LDA run on ordered Sc0.25In0.75N (Pm-3m, no. 221) finished: computed minimum direct band gap = 0.891 eV
TPSS run on bismuth tantalate (Cmmm, no. 65) finished: computed minimum direct band gap = 1.915 eV [measured: BiTaO4 (P-1): band gap 2.77 eV (powder, UV-visible diffuse reflectance)]
r2SCANh run on ordered AlSe0.5S0.5 (R3m, no. 160) finished: computed minimum direct band gap = 3.409 eV
HSE06@PBE run on wurtzite magnesium oxide, [1-100]–[11-20] shear strain: +3.38% finished: computed minimum direct band gap = 5.069 eV [measured: unstrained MgO (rock-salt, Fm-3m): band gap 7.8 eV (approximate)]